Q: What does r²SCAN give for Sn2ZnN (space group P63/mmc)?
A: The elastic constant C44 is 28.68 GPa, the Poisson's ratio (Hill average) is 0.358, the longitudinal speed of sound in a polycrystal is 3.570 km/s, the transverse speed of sound in a polycrystal is 1.680 km/s and the elastic Debye temperature is 215.0 K.

Q: What does HSE06 give for K₂ZrTiO₆ (space group Cm, no. 8) (-0.8% uniaxial deformation along [100])?
A: The calculated smallest direct gap is 4.086 eV, the energy relative to the unstrained cell is 0.292 meV/atom and the uniaxial stress, positive in tension is -0.873 GPa.

Q: What does BEEF-vdW give for Sr2PdGa3 (space group Fmmm)?
A: The calculated band gap is 0.00 eV.

Task: estimate the HSE06 result for RbCrVCl₆ (space group P-31c, no. 163) ((0001) biaxial strain, ε_∥ = +1.5%, ε_⊥ = 0).
Answer: largest spin moment on one atom 3.008 μB, energy relative to the unstrained cell 3.092 meV/atom and mean in-plane stress, positive in tension 0.921 GPa

Q: What does PBEsol give for SrLiSeF (space group P4/nmm, no. 129)?
A: The elastic constant C33 is 68.61 GPa, the elastic constant C44 is 35.55 GPa, the Poisson's ratio (Hill average) is 0.240, the longitudinal speed of sound in a polycrystal is 4.608 km/s, the transverse speed of sound in a polycrystal is 2.696 km/s and the elastic Debye temperature is 335.9 K.

Experimentally, C6H12N2O8 (P-1) at ambient pressure has a volume of 8.99 Å³/atom (120 K, diffraction).
Task: estimate the HSE06+D3 result for C₆H₁₂N₂O₈ (space group P-1, no. 2) (pressure: 2 GPa).
Answer: volume 7.9 Å³/atom

Q: What does PET-MAD-S 1.6+D3(BJ) (machine-learned potential) give for MgHg₂Te₃ (space group Cmc2₁, no. 36)?
A: The formation energy is -0.47 eV/atom.

Q: What does HSE06 give for Ag₂CdSnSe₂Te₂ (space group C2, no. 5)?
A: The calculated band gap is 0.78 eV.

Q: What does evGW@r2SCAN give for C₈H₂₆Al₂N₄ (space group P-1, no. 2)?
A: The calculated smallest direct gap is 7.057 eV.

Q: What does r²SCAN give for In₆AlSb₇ (space group R3m, no. 160)?
A: The lattice constant a is 4.600 Å, the lattice constant c is 78.80 Å, the density is 5.410 g/cm³, the mean distance to the nearest neighbour is 2.800 Å, the shortest distance from In to its first shell of neighbours is 2.825 Å and the longest distance from In to its first shell of neighbours is 2.848 Å.

Task: estimate the r²SCAN result for NbRu₃ (space group P6₃/mmc, no. 194).
Answer: formation energy -0.14 eV/atom

Task: estimate the PBEsol result for MgPt2Ni (space group P4/mmm) (spins alternating (001) planes).
Answer: lattice constant a 3.895 Å, lattice constant c 3.662 Å, density 14.14 g/cm³ and mean distance to the nearest neighbour 2.673 Å

Q: What does r²SCAN give for ordered CdSe₀.₇₅Te₀.₂₅ (space group Cm, no. 8) (biaxial ε_∥ = -1.2%, (100) plane)?
A: The longest distance from Se to its first shell of neighbours is 2.685 Å and the strain normal to the (100) plane is 1.039 %.

Q: What does r²SCAN give for MoRh₂Pt (space group Pmm2, no. 25) (+0.75% uniaxial deformation along [010])?
A: The volume is 14.6 Å³/atom.

Task: estimate the r²SCAN result for Mn5Ni (space group Amm2) (+1% uniaxial strain along [010]).
Answer: longest distance from Mn to its first shell of neighbours 2.501 Å and mean transverse strain -0.330 %

Q: What does PET-OMat-S (machine-learned potential) give for Pb₂RuTaO₆ (space group P4/mmm, no. 123) ((110) biaxial strain, ε_∥ = +2%, ε_⊥ = 0)?
A: The energy relative to the unstrained cell is 11.44 meV/atom and the mean in-plane stress, positive in tension is 6.621 GPa.

Q: What does PET-OMat-S (machine-learned potential) give for Pt₅Ti₂Al₇ (space group Cmmm, no. 65) (remark: without LO-TO splitting)?
A: The highest zone-center phonon frequency is 361 cm-1.

Q: What does r²SCAN give for NaNbWO₆ (space group P-42₁m, no. 113) (biaxial ε_∥ = +1%, (001) plane)?
A: The hole mass (harmonic mean over directions) is 4.008 m_e, the energy relative to the unstrained cell is 2.082 meV/atom and the mean in-plane stress, positive in tension is 2.926 GPa.

Task: estimate the PET-OMat-S (machine-learned potential) result for NbRu2Pt (space group P4/mmm).
Answer: lowest optical phonon at the zone centre (negative if imaginary) 121.6 cm⁻¹

Task: estimate the PBEsol result for Ti₃Nb₃Ge₄ (space group Amm2, no. 38) (biaxial ε_∥ = -1%, (001) plane).
Answer: density of states within about 0.2 eV of the Fermi level 0.403 states/eV per atom, energy relative to the unstrained cell 3.283 meV/atom and mean in-plane stress, positive in tension -3.182 GPa

Task: estimate the PET-OMAD-S (machine-learned potential) result for TiNb₂AlC₂ (space group P6₃/mmc, no. 194) (+2.25% shear, axes [1-100] and [0001]).
Answer: energy relative to the unstrained cell 2.794 meV/atom and shear stress 3.066 GPa

Q: What does HSE06 give for hanawaltite (Hg₇O₃Cl₂) (biaxial ε_∥ = +2%, (001) plane)?
A: The calculated smallest direct gap is 1.901 eV, the energy relative to the unstrained cell is 4.131 meV/atom and the mean in-plane stress, positive in tension is 1.384 GPa.

Task: estimate the CHGNet 0.3.0 (machine-learned potential) result for Lu₂CrAlO₆ (space group P4/mmm, no. 123) (remark: not the ground state).
Answer: shear modulus (Hill average) 74.96 GPa, Young's modulus (Hill average) 199.3 GPa, elastic constant C11 328.6 GPa, elastic constant C12 161.3 GPa, elastic constant C13 110.8 GPa and elastic constant C33 335.4 GPa

Task: estimate the TASK result for oxammite (C₂H₁₀N₂O₅) (pressure: 8 GPa).
Answer: mean electron effective mass 1.80 m_e